Simulation summary

Within DFT-PBE, the (100) surface of MoFeP (Pnma) (11.7 Å film) (remark: doubtful) is found to have a work function φ of 4.8 eV.
A (010) slab of monoclinic Ga₃Al₃As₄Sb₂ (Cm, monoclinic) (18.8 Å thin film) was studied in DFT-PBE, where its ionization potential equals 4.7 eV.
Within DFT-PBEsol, an indium dopant on a zirconium site (InZr) (site 1 of 2) in orthorhombic Zr₃GeO₈ (Cmmm, orthorhombic) (1/12 substitution) is found to have a lattice constant a of 6.714 Å, a b-axis length of 6.722 Å, a c of 6.338 Å, a mean dopant-site bond length (CN = 6) of 2.161 Å and a ΔV/V (per-atom volumes) of 0.345 %.
Within optB88-vdW, an aluminum dopant on a silicon site (AlSi) (next to 2 Ge, 1 Ir and 5 Ni) in monoclinic Ni₃IrGeSi₃ (Pm, monoclinic) (1/12 substitution) (remark: doubtful: it includes the strain energy of another functional's geometry) is found to have a ΔE_sub of -0.4 eV.
A (112̄0) slab of trigonal GePbCSn (P3m1, trigonal) (8.1 Å thin film) was studied in DFT-PBEsol, where its average distance from each atom to its closest neighbor equals 2.290 Å, its distance between the top and bottom atomic planes of the slab equals 7.448 Å and its minimum nearest-neighbour distance equals 2.077 Å.
A (110) slab of zinc-blende gallium phosphide (3.9 Å thin film) was studied in HSE06@PBE, where its ionization potential equals 6.1 eV. Measurements on it find an ionisation energy of 6.01 eV ((110) face).
AlSc4N5 (I4/m) was studied in PET-OMat-S (machine-learned potential), where its volume equals 11 Å^3/atom.
A (100) slab of tetragonal Ga₂PAs (P4̄m2, tetragonal) (9.8 Å thin film) was studied in PET-OMat-S (machine-learned potential), where its surface energy γ equals 0.6 J/m2.
Within PW91, ThSi2-type barium digermanide (I4₁/amd, tetragonal) is found to have a calculated VBM–CBM gap of 0.0 eV. As measured, BaGe2 (orthorhombic, Pnma) has a band gap of 1.0 eV.
A (100) slab of tetragonal SnHfO₄ (P4̄2₁m, tetragonal) (4.8 Å thin film) was studied in DFT-PBE, where its ionization potential equals 7.8 eV.
Within DFT-PBE, a (101̄0) slab of B4 zinc oxide (11.4 Å thin film) is found to have a surface energy γ of 0.8 J/m2.
wurtzite copper(I) chloride was studied in PBE+D3(BJ) (remark: doubtful: it includes the strain energy of another functional's geometry), where its ΔEf equals -0.4 eV per atom. When CuCl (cubic, F-43m) is measured, the formation enthalpy is -136 kJ/mol.
Within DFT (LDA), a two-dimensional (2D) nanosheet of rhombohedral PbBrI (R3m, rhombohedral) (layer number N = 1) (remark: doubtful) is found to have an EA of 4.0 eV.
Within DFT-PBEsol, a (110) slab of orthorhombic Sn₂S₃Te (Imm2, orthorhombic) (10.9 Å thin film) is found to have an ionization potential of 5.4 eV.
A carbon dopant on a phosphorus site (CP) (site 6 of 7) in monoclinic Cu₆Co₆Zr₂P₇ (Pm, monoclinic) (7.14% C substitution) was studied in DFT-PBE, where its lattice constant a equals 9.182 Å, its b-axis length equals 3.572 Å, its c equals 9.109 Å, its mean dopant-site bond length (CN = 7) equals 2.189 Å and its ΔV/V (per-atom volumes) equals -1.367 %.
Within DFT-PBE, triclinic W₂TiHfO₈ (P1, triclinic) is found to have a N(E) within ~0.4 eV of EF of 0.423 states/eV per atom.